crystal & symmetry & case & method & theoretical bandgap energy [eV] & experiment \\
\hline
Al2NP & P-4m2 & -2.4% uniaxial strain along [100] & DFT-HSE06 & 0.00 & - \\
Ge7Si3 & R3m & - & r2SCAN+SOC & 0.59 & - \\
W$_{2}$TiMoSe$_{8}$ & Pmm2, orthorhombic & [010], [100] shear strain component = +2.25% & HSEsol+SOC & 0.00 & - \\
AlAgS$_2$ & P3m1 & (0001) biaxial strain, ε = -3% & DFT-r2SCAN & 2.03 & AlAgS2 (I-42d): band gap 3.19 eV (the energy of the direct band-edge exciton, at 300 K, by thermoreflectance spectroscopy, on a single crystal) \\
zincblende BeTe & - & (110) biaxial strain, ε = -1.2% & HSE12s & 2.50 & unstrained BeTe (F-43m): band gap 2.8 eV (indirect) \\
In$_2$YCsBr$_3$Cl$_3$ & P1 & - & HISS & 4.40 & - \\
Li$_2$NaN$_9$ & C2/m & - & DFT-HSE06 & 5.03 & - \\
Au$_3$K$_3$H$_4$F$_2$ & Cm & - & DFT-HSE06 & 3.59 & - \\
Ge$_5$S$_2$Se$_2$Te & R3m & - & DFT-HSE06 & 0.58 & - \\
InGaSSe & C2/m & - & GW (G0W0@r2SCAN) & 2.11 & - \\
GaSc$_2$N$_3$ & P$\bar{3}$m1 & (0001) biaxial strain, ε = +1% & PBE0-1/3 & 3.20 & - \\
CuNa$_2$SbS$_4$ & I$\bar{4}$2m & - & HSEsol & 1.89 & - \\